| Formula | Symmetry | Case | Functional | V/N [A^3/atom] | observed |
|---|---|---|---|---|---|
| Hf2ZrTiN4 | P2/m | +2% biaxial strain in the (100) plane | MACE-MPA-0 (machine-learned potential) | 11.6 | - |
| WC-type NbN | - | - | LDA | 10.5 | volume 10.44 Å³/atom (diffraction) |